First-principles data

With MACE-MPA-0 (machine-learned potential), we obtain for TiV2W3N6 (space group Imm2) (+3% uniaxial strain along [001]) a total energy per atom referenced to zero strain of 11.08 meV atom⁻¹ and a uniaxial stress σ (positive in tension) of 11.86 GPa.
Calculations on rock-salt CaSe (space group Fm-3m) (at 0.5 GPa) with r2SCAN+D4 yield a harmonic mean of the directional hole effective masses of 0.425 m₀.
With GGA-PBEsol, we obtain for AlY₂ScO₆ (space group R3) an elastic modulus C33 of 202.7 GPa, an elastic modulus C44 of 76.93 GPa, a Hill-averaged Poisson ratio of 0.308, a longitudinal sound velocity v_l (polycrystalline) of 7.477 km s⁻¹, a polycrystalline shear wave velocity of 3.939 km s⁻¹ and a Debye temperature Θ_D from the average sound velocity of 572.8 K.
With HSE06@PBE, we obtain for ordered Li₃SCl₀.₅I₀.₅ (space group P4/mmm) a calculated smallest valence-to-conduction band gap at the same k-point of 4.665 eV.
With GGA-PBEsol, we obtain for MoReSe4 (space group P-6m2) an electronic density of states near the Fermi level (within about 0.2 eV) of 0.673 states/eV per atom.
Calculations on Ni₄CoSi₁₀ (space group I4/mmm) ((001) in-plane biaxial strain of -0.5%) with GGA-PBE yield a relative change in the (001) interplanar spacing of 0.775 %.
With vdW-DF-cx, we obtain for P-AuBr (-3% uniaxial strain parallel to [100]) (remark: without LO-TO splitting) a highest Γ-point phonon frequency of 240 cm^-1.
Calculations on InCuGdO₄ (space group I4mm) (under 6 GPa pressure) with GGA-PBEsol yield a total magnetic moment per atom of 1.00 μB/atom.
With rSCAN, we obtain for Ruddlesden–Popper NiK₂F₄ (remark: not the ground state; doubtful: it includes the strain energy of another functional's geometry) an enthalpy of formation of -2.72 eV atom⁻¹.
Calculations on HfN (space group P6₃/mmc) (+1% biaxial strain in (0001), no Poisson relaxation) with PW91 yield a calculated energy band gap of 0.00 eV. Experimentally, unstrained HfN (Fm-3m) has a band gap of 0 eV (a metal, no gap).
With DFT-LDA, we obtain for InScYN₃ (space group Cm) (+3% shear, axes [001] and [010]) a calculated smallest valence-to-conduction band gap at the same k-point of 1.165 eV.
With GGA-PBEsol, we obtain for NiRu2Al3 (space group P-3m1) (remark: doubtful: it includes the strain energy of another functional's geometry) an enthalpy of formation of -0.69 eV atom⁻¹.
With SevenNet-l3i5+D3(BJ) (machine-learned potential), we obtain for Sc3InAlN5 (space group Cm) a lowest zone-center optical phonon frequency (negative if imaginary) of 131.1 cm^-1.
With GGA-PBEsol, we obtain for Sr2AlMnO5F (space group Pmmm) (remark: not the ground state) a ρ_calc of 5.451 g cm⁻³, an average distance from each atom to its closest neighbor of 2.034 Å, an a-axis lattice constant of 3.770 Å, a b-axis length of 3.814 Å, a c lattice constant of 7.546 Å and an average of the 6 shortest interatomic distances from the Al site of 1.892 Å.
Calculations on cubic RuSrO₃ with CHGNet 0.3.0 (machine-learned potential) yield a volume of 12.6 Å^3/atom. Experimentally, RuSrO3 (Pnma) has a volume of 12.08 Å³/atom (diffraction).
With r2SCAN+rVV10, we obtain for PtNbS₂Se₂ (space group P2/m) an electronic density of states near the Fermi level (within about 0.2 eV) of 0.629 states/eV per atom.